Calculated properties

YBO2Se (space group Cmc21), (100) surface, 11.2 Å film by HSE => calculated energy band gap 3.69 eV; vs experimental value: bulk YBO2Se (Cmc21): band gap = 3.45 eV (optical)
hafnium tungstate (space group P-3m1) by HSE06+D3 => calculated energy band gap 5.26 eV
Zr4Al (space group I4/m) by HSE => calculated energy band gap 0.00 eV
Na2HgF4 (space group C2/m) by GGA-PBEsol => calculated energy band gap 2.41 eV
AgCuAl2Se4 (space group Amm2) by HSE => calculated energy band gap 1.80 eV
rutile (titanium dioxide), (110)-oriented surface, slab thickness = 9.8 Å by r²SCAN => calculated energy band gap 1.75 eV; vs experimental value: bulk TiO2 (rutile, P42/mnm): band gap = 3.0 eV
Ba2InO3F (100) surface (space group P4/nmm), slab thickness = 10.4 Å by r²SCAN => calculated energy band gap 1.96 eV; vs experimental value: bulk Ba2InO3F (P4/nmm): band gap = 4.28 eV (powder, diffuse reflectance)
MgSiSbAs (space group I2_12_12_1) by HSE => calculated energy band gap 1.27 eV
ordered In0.5Al0.5Se (100) surface (space group P-1), slab thickness = 4.9 Å by WC => calculated energy band gap 1.50 eV
dipotassium disulfide (space group P-62m) by GGA-PBEsol => calculated energy band gap 1.42 eV
Mg4Pt2GaGe, slab model of the (11-20) surface, ≈11-Å-thick layer with the outermost Mg substituted by Ag, indices in the ordered crystal's lattice basis by HISS => calculated energy band gap 0.00 eV
ordered ZnSnAs0.5Sb1.5 (space group C2) by HSE => calculated energy band gap 0.37 eV
VCr2 (space group I4/mmm) by HSE => calculated energy band gap 0.00 eV
V2Ru2Ga (110) surface (space group Cmcm), slab thickness = 8.9 Å by HSE => calculated energy band gap 0.00 eV
Ba2Pt2Al (10-10) surface (space group R-3m), slab thickness = 6.3 Å by r²SCAN => calculated energy band gap 0.00 eV
Hf2Au2In (101) surface (space group P4_2/mnm), slab thickness = 10.2 Å by HISS => calculated energy band gap 0.00 eV